Simulation summary

## (010) ordered Sn0.5Si0.5O2 surface in P2_12_12, d_slab = 9.8 Å
PBE0@PBE results
calculated E_g: 4.45 eV

## silver chloride (AgCl), (001)-oriented film, film thickness ~11 Å
HSE06@PBE results
calculated E_g: 2.58 eV

## TaNbMo2O11 in R3m, 2D sheet, 1 monolayer
HSE06@PBE results
calculated E_g: 4.28 eV

## (11-20) CdZnSeTe surface in R3m, d_slab = 4.3 Å
GLLB-SC results
calculated E_g: 3.55 eV

## Cd2Sn2AsP3 in C2
LDA results
calculated E_g: 0.27 eV

## D019 Mg3Al
PBE results
calculated E_g: 0.00 eV

## (001) face-centered cubic silver surface, d_slab = 12.4 Å
SCC-DFTB (tight binding) results
calculated E_g: 0.00 eV
experiment: bulk Ag (Fm-3m): band gap 0 eV (a metal, no gap)

## (0001) KMo3S3 surface in P6_3/m, d_slab = 4.4 Å
HSE06 results
calculated E_g: 0.82 eV

## (100) WRuO4 surface in Cmmm, d_slab = 10.1 Å
r²SCAN results
calculated E_g: 0.00 eV

## germanium dioxide (GeO2), (0001)-oriented film, thickness of about 10 Å, with substitution of the outermost O by Se
HSE06 results
remark: doubtful: the step to a band edge, which was taken from another method's bands, may not hold here
calculated E_g: 0.28 eV

## ordered Ga0.2In0.8Sb in Imm2
r²SCAN results
calculated E_g: 0.00 eV
experiment: Ga0.2In0.8Sb (alloy, F-43m): band gap 0.23 eV (polycrystal, 300 K, electrical and optical)

## ordered Zn0.25Cd0.75Se in I-42m, 2D sheet, thickness of 2 layers
HSE06@PBE results
calculated E_g: 2.20 eV

## 2H-SnS2 in P-3m1
HSE06 results
calculated E_g: 2.35 eV
experiment: band gap 2.48 eV (2H polytype, hexagonal layered, single crystal, 0 K, FTIR optical absorption)

## magnesium titanate (MgTiO3), (0001)-oriented film, thickness of about 9 Å, with substitution of the outermost Ti by Ge
HSE06 results
calculated E_g: 5.08 eV

## HfZrTi2Se8 in P2/m, 2D sheet, 1 monolayer
LDA results
calculated E_g: 0.00 eV

## low cristobalite (silica), (001) slab, d_slab = 7.0 Å
PW91 results
calculated E_g: 3.62 eV
experiment: bulk SiO2 (amorphous, fused silica): band gap 9.0 eV (298 K)